r2SCAN+D3 run on ilmenite NiO3Ti (R-3) (remark: the highest of several in any direction; with HSE06's ε∞) finished: long-wavelength LO phonon frequency ω_LO = 805 1/cm
revTPSS run on orthorhombic In4Se3 (Pnnm) finished: cell parameter a = 12.281 Å, unit-cell parameter b = 15.044 Å, unit-cell parameter c = 4.136 Å [expt.: a = 12.308 Å (single crystal, single-crystal X-ray diffraction, on the paper's own axes)]
r2SCAN+rVV10 run on cubic ErPdSb (F-43m) finished: G (polycrystalline average) = 51.7 GPa, orientation-averaged Young's modulus = 133 GPa, Poisson coefficient ν in the isotropic approximation = 0.288, stiffness matrix element C11 = 166 GPa, stiffness matrix element C12 = 73.6 GPa, stiffness matrix element C13 = 73.6 GPa [expt.: Young's modulus 123 GPa (half-Heusler, polycrystal, PEM)]
DFT (PBE) run on A15 IrTi3 (Pm-3n) finished: cell parameter a = 5.016 Å [expt.: a = 5.012 Å (experimental value quoted from ICSD 641115)]
vdW-DF2 run on rocksalt CaO (remark: without LO-TO splitting) finished: highest-frequency Γ mode without LO–TO splitting = 263 1/cm [expt.: highest zone-centre phonon 311 cm⁻¹]
PET-OMATPES (a learned potential that was trained on r2SCAN), at its own relaxed structure and not DFT's run on alpha-H2Mg (P42/mnm) finished: V/N = 10.1 Å^3/atom [expt.: volume 10.27 Å³/atom (diffraction)]
BLYP run on AlB2-type B2Ti (P6/mmm) finished: incompressibility = 235 GPa [expt.: bulk modulus 250 GPa (single crystal, 300 K, rectangular parallelepiped resonance)]
HSE06 hybrid DFT run on beta1-Ni3Si finished: heat of formation = -0.40 eV atom⁻¹ [expt.: formation enthalpy -149 kJ/mol (298 K)]
vdW-DF3-opt2 run on Ba2YCu4O8 (Cmmm) finished: theoretical VBM–CBM gap = 0.00 eV
HSE06+D3 run on La3S4 (I-43d) finished: magnetization M = 0.00 μ_B/atom
rev-vdW-DF2 run on orthorhombic BrCuSe3 (Pmna) finished: stiffness matrix element C33 = 61.7 GPa, stiffness matrix element C44 = 14.9 GPa, stiffness matrix element C66 = 10.3 GPa
B3LYP run on L21 GaNi2Ti finished: V/N = 12.9 Å^3/atom [expt.: volume 12.71 Å³/atom (diffraction)]
DFT-LDA run on monoclinic Br3In (C2/m) finished: cell parameter a = 6.632 Å, unit-cell parameter b = 11.474 Å, unit-cell parameter c = 6.493 Å, unit cell parameter beta = 109.26 ° [expt.: a = 6.646, b = 11.641, c = 6.633 Å (diffraction, on the paper's own axes)]
DFT (PBEsol) run on BeAlSiO4(OH) (P21/c) finished: cell parameter a = 4.634 Å, unit-cell parameter b = 14.348 Å, unit-cell parameter c = 4.790 Å, unit cell parameter beta = 100.24 ° [expt.: c = 4.633 Å (euclase, monoclinic, single crystal, 300 K, P21/a setting, single-crystal XRD, on the paper's own axes)]
r2SCAN meta-GGA run on langbeinite Cd2O12S3Tl2 finished: V/N = 14.8 Å^3/atom [expt.: volume 14.69 Å³/atom (diffraction)]
DFT-LDA run on tetragonal CoF2 (P42/mnm) finished: heat of formation = -1.74 eV atom⁻¹ [expt.: formation enthalpy -672.7 kJ/mol, or -2.324 eV/atom (powder, 298.15 K, solid-state emf)]